Simulation summary

* orthorhombic Ba2PbO4 (Cmce): hybrid DFT (HSE06) calculated smallest direct band-gap energy E_g,dir 2.64 eV, calculated fundamental gap including spin–orbit effects 2.58 eV, crystal density 7.35 g cm⁻³, signed distance to the hull of all other phases (positive above) -27 meV atom⁻¹; vs experiment: Ba2PbO4 (I4/mmm): band gap 1.45 eV (powder, diffuse reflectance); Ba2PbO4 (tetragonal, I4/mmm): density 7.34 g/cm³
* orthorhombic Li2Ge2O5 (Ccc2): hybrid DFT (HSE06) calculated band gap E_g 5.4 eV